Calculations on ZnTe (zinc telluride) (+1% uniaxial strain along [111]) with bond-order (force field) yield a V/N of 27.5 Å³/atom. When unstrained ZnTe (F-43m) is measured, the volume is 28.22 Å³/atom (diffraction).